When monoclinic Y2AlGaO6 (P21/c, No. 14) is calculated with HSE06, the calculated band gap is 6.92 eV. We ran WC on A15 V3Ir (Pm-3n) (+3% uniaxial strain along [001]) and found that its calculated band gap is 0.00 eV. Experiment gives unstrained V3Ir (A15, Pm-3n) a band gap of 0 eV (a metal, no gap). We ran r2SCAN on orthorhombic MgPtPdGa (Pmmm, No. 47) and found that its calculated band gap is 0.00 eV. We ran r2SCAN on tetragonal FePd2Cu (P4/mmm, No. 123) (uniaxially strained by +1.5% along [001]) and found that its calculated band gap is 0.00 eV. We ran PBE0 on rhombohedral Pb3SnSTe3 (R3m, No. 160) (remark: doubtful: this method may have relaxed the cell to another structure than the given one) and found that its calculated band gap is 1.34 eV. We ran HSE06 on tetragonal K3OCl (P4/mbm, No. 127) (same cell size and shape as K3OBr) and found that its calculated band gap is 2.20 eV. When tetragonal lithium oxide (P42/mnm, No. 136) ((110) plane strained biaxially by -3.6%, remaining dimensions unchanged) is calculated with PBEsol, the calculated band gap is 3.29 eV. Measurements on unstrained Li2O (Fm-3m) find an optical gap of 6.6 eV (optical absorption). We ran HISS on MgNiGa (I4mm) and found that its calculated band gap is 0.00 eV. When tetragonal rubidium hexabromotellurate (I4/m, No. 87) is calculated with B3PW91, the calculated band gap is 3.22 eV. In the lab, Rb2TeBr6 (Fm-3m) shows an optical gap of 2.0 eV (300 K, diffuse reflectance). We ran HSE06 on tetragonal Ta3Nb4 (I4/mmm, No. 139) (biaxial ε∥ = +0.75%, (110) plane) and found that its calculated band gap is 0.00 eV. When MgTiRhGa (F-43m) is calculated with DD-r²SCANH, the calculated band gap is 1.07 eV. When tetragonal LaAgMoWO8 (I-4, No. 82) is calculated with DD-PBE0+SOC, the calculated band gap is 5.03 eV. We ran r2SCAN on hexagonal Sr2Hg2PAs (P-6m2, No. 187) and found that its calculated band gap is 0.00 eV. We ran r2SCAN on hexagonal Ti2AlN (P63/mmc, No. 194) (biaxial ε∥ = -1%, (0001) plane) and found that its calculated band gap is 0.00 eV. Measurements on unstrained Ti2AlN (MAX phase, P63/mmc) find a band gap of 0 eV (a metal, no gap). We ran HISS on rhombohedral B2NP (R3m, No. 160) ((0001) plane strained biaxially by +1.5%, remaining dimensions unchanged) and found that its calculated band gap is 1.68 eV. When tetragonal BaRuSb (P4/nmm, No. 129) is calculated with r²SCAN+D3(BJ), the calculated band gap is 0.00 eV.